Computed values

Compound, Space group, observed, Method, Calculated smallest valence-to-conduction band gap at the same k-point [eV]
luzonite-type In0.25Ga0.75N, -, "In0.25Ga0.75N (alloy, wurtzite, P63mc): band gap 2.71 eV (film, spectroscopic ellipsometry)", DFT (LDA), 1.132
cubic SiCl4, No. 217, -, PBE0-1/3, 9.216
cubic LiK2AlCl6, No. 225, -, hybrid DFT (HSE06), 5.553
rhombohedral ordered Ga0.75Al0.25P, No. 160, -, hybrid DFT (HSE06), 2.664